1. Ti4O5 (I4/m), -1% biaxial strain in the (001) plane: HSE12s calculated band gap Eg 0.00 eV
2. ScAuIn5 (P4/mmm), -3% uniaxial strain along [001], other dimensions held: WC calculated band gap Eg 0.00 eV
3. Fe5Al3 (Cmmm, No. 65), -1.5% uniaxial strain along [001]: r2SCAN (remark: doubtful: it relaxed to a cell whose proportions differ from the given one's by over 8%) calculated band gap Eg 0.00 eV
4. Hg2Zn2STe3 (R3m): HSE06 calculated band gap Eg 0.41 eV
5. scheelite-type SrMoO4 (I41/a), at 8 GPa: GLLB-SC calculated band gap Eg 6.11 eV
6. Fe5Si7 (I4mm, No. 107), -3% biaxial strain in the (001) plane, other dimensions held: TASK calculated band gap Eg 0.00 eV
7. Sn2PtS3Se3 (P3m1, No. 156), +0.5% uniaxial strain along [1-100]: SCAN+rVV10 calculated band gap Eg 0.49 eV
8. La2NiSb (Pnma, No. 62): HSEsol calculated band gap Eg 0.00 eV
9. TiTa2Nb4 (C2/m, No. 12): PBEsol calculated band gap Eg 0.00 eV
10. GeSn2Zn3O6 (P4mm, No. 99), at 1 GPa: DD-r²SCANH calculated band gap Eg 2.58 eV
11. Cu2In2Te3S (C2, No. 5), +2.4% uniaxial strain along [001], other dimensions held: PBEsol (remark: doubtful: the gap is so narrow that the bands may be crossed or inverted) calculated band gap Eg 0.08 eV
12. Y6P2SbAs3 (Cm, No. 8): PBEsol calculated band gap Eg 0.00 eV
13. Sb2Ga2SSe5 (Cm, No. 8): ωB97X calculated band gap Eg 5.07 eV
14. Hf3ZrC2S2 (P-6m2, No. 187), P-6m2 order with 15% unlike pairs: PBEsol calculated band gap Eg 0.00 eV
15. C10H6F2N4 (P-1, No. 2): rVV10 calculated band gap Eg 1.47 eV
16. PtV2Ge4 (R-3m, No. 166): HSE06 calculated band gap Eg 0.00 eV
17. TiPt2Se3Te3 (P3m1, No. 156): HSE06+D3(BJ) calculated band gap Eg 0.00 eV
18. NaNbS3 (Amm2): HSE06 calculated band gap Eg 0.17 eV
19. ZrTiPd2Cu2Al2 (P-4m2, No. 115), +2.25% uniaxial strain along [001]: PBEsol calculated band gap Eg 0.00 eV
20. Sc2ZrTiCo4 (P4/mmm), +2.4% biaxial strain in the (100) plane: r²SCAN+rVV10 (remark: doubtful) calculated band gap Eg 0.00 eV
21. CoRu5Sn6 (C2/m): r²SCAN+rVV10 calculated band gap Eg 0.00 eV
22. Kr (P63/mmc), at 8 GPa: RS-DDH+SOC calculated band gap Eg 10.82 eV; vs measured: Kr (Fm-3m) at ambient pressure: optical gap 10.17 eV (n=1 exciton in vacuum-ultraviolet absorption)
23. LiNbOsSn (F-43m, No. 216): HSE06 calculated band gap Eg 0.95 eV
24. LiSmS2 (R-3m, No. 166): PBEsol calculated band gap Eg 0.00 eV
25. AuFeIBr3 (P1): HSE06+D3 calculated band gap Eg 1.82 eV
26. B2ClBr5 (Pm, No. 6), at 1 GPa: HSE06+D3 calculated band gap Eg 4.88 eV
27. ZrW2VSi4 (C2/m, No. 12): vdW-DF-cx calculated band gap Eg 0.00 eV
28. Au6InAl (P4/mmm, No. 123): WC calculated band gap Eg 0.00 eV
29. Ag2P2O7 (C2/m, No. 12): PBEsol calculated band gap Eg 0.00 eV
30. Sn3AsO4F3 (R3): DSH calculated band gap Eg 5.89 eV
31. L12 Pt3Ag (Pm-3m, No. 221), +1.5% uniaxial strain along [111]: LDA calculated band gap Eg 0.00 eV
32. Ga4Al3P6As (R3m, No. 160), +1% biaxial strain in the (10-10) plane, other dimensions held: PBEsol calculated band gap Eg 1.19 eV